Calculated properties

L12 TiPd3 [Pm-3m], -1.2% uniaxial strain along [111] by rMS-RPBEl → V/N 14.7 Å³ per atom [expt.: unstrained TiPd3 (Pm-3m): volume = 13.94 Å³/atom (diffraction)]
monoclinic CoFe [C2/m, #12] by PBEsol → V/N 9.8 Å³ per atom [expt.: CoFe (Pm-3m): volume = 11.66 Å³/atom (diffraction)]
Cs2HfBr5I [I4mm], -1% biaxial strain in the (110) plane by PBEsol → V/N 36.0 Å³ per atom
hexagonal InAl2C [P63/mmc, #194] by PET-MAD-S 1.6 (machine-learned potential) → V/N 14.6 Å³ per atom
TiPdGe [Pnma], -1% biaxial strain in the (100) plane by LDA → V/N 14.6 Å³ per atom [expt.: unstrained TiPdGe (P-62m): volume = 15.52 Å³/atom (293 K, diffraction)]
monoclinic Si2H2Cl4 [P21/c, #14], 6 GPa by LDA → V/N 16.1 Å³ per atom
rhombohedral ZnSnCl6 [R-3, #148], +1.5% (0001) biaxial strain by r2SCAN → V/N 23.6 Å³ per atom
monoclinic NiNa2CuO4 [P2/m, #10] by r2SCAN → V/N 10.0 Å³ per atom
monoclinic CrBi4Te7 [C2/m, #12], -1.6% (010) biaxial strain by PBEsol → V/N 31.3 Å³ per atom
trigonal Li2MoF6 [P312, #149] by WC → V/N 11.2 Å³ per atom [expt.: Li2MoF6 (P42/mnm): volume = 11.21 Å³/atom (diffraction)]
orthorhombic HfCuPb [Pnma, #62] by PET-OMat-S (machine-learned potential) → V/N 19.8 Å³ per atom
rhombohedral In2Ga3Al2P7 [R3m, #160], +0.75% [1-100] uniaxial strain by PBEsol → V/N 21.7 Å³ per atom